First-principles data

With PET-OMat-S (machine-learned potential), we obtain for YSc₃O₆ (R3) (+3% biaxial strain in the (11-20) plane) a mean atomic volume of 13.0 Å^3/atom.
Experiment gives unstrained SiO2 (P42/mnm) an optical gap of 8.75 eV (single crystal, 290 K, optical absorption threshold). Calculations on alpha-cristobalite SiO2 (P41212) (-1.5% uniaxial strain along [001]) with HSE06@PBE yield a theoretical direct band gap of 7.340 eV.
With DFT (PBE), we obtain for InMn₂AlSn₂ (P4mm) (spins alternating (110) planes) a density of states N(E) averaged over approximately E_F ± 0.4 eV of 0.670 states/eV per atom, a highest spin moment of any atom of 2.855 Bohr magnetons and an energy difference ΔE with respect to the ferromagnetically initialised state of 43.28 meV per Mn atom.
With WC, we obtain for RuNiSi₄ (R3̄m) an E_form of -0.36 eV per atom.
Calculations on La₂NiZnO₆ (R3̄) (+3% uniaxial strain along [0001]) with DFT (PBEsol) yield a mean ε_trans of -0.937 %.
Calculations on W₃CP₂ (R32) with r2SCAN meta-GGA yield a bulk modulus B of 288 GPa.
Experiment gives ZnO (P63mc) a highest zone-centre phonon of 552 cm⁻¹ (the silent B1 mode, at 10 K, by inelastic neutron scattering, on a single crystal). Calculations on ZnO (F4̄3m) with SCAN (remark: doubtful; without LO-TO splitting) yield an ω_max(Γ) of 415 cm^-1.
With DFT-LDA, we obtain for Zr₂TiMoTe₈ (P2/m) a mean atomic volume of 26.4 Å^3/atom.
Calculations on AlBNP (P3m1) with HSE06@PBE yield a theoretical E_gap of 2.13 eV.
Experimentally, NiAs (hexagonal, P63/mmc) has a formation enthalpy of -72 kJ/mol (298 K). Calculations on NiAs (Cmc2₁) with SevenNet-l3i5 (machine-learned potential) (remark: doubtful) yield an E_form of -0.30 eV per atom.
With DFT (PBE), we obtain for HfSi₂ (P6/mmm) a density of states N(E) averaged over approximately E_F ± 0.2 eV of 0.522 states/eV per atom and an average v_F of 7.586 10⁵ m/s.
With HSE06@PBE, we obtain for GaAlN2 (P3m1) (-1.5% biaxial strain in the (0001) plane) a theoretical E_gap of 4.30 eV.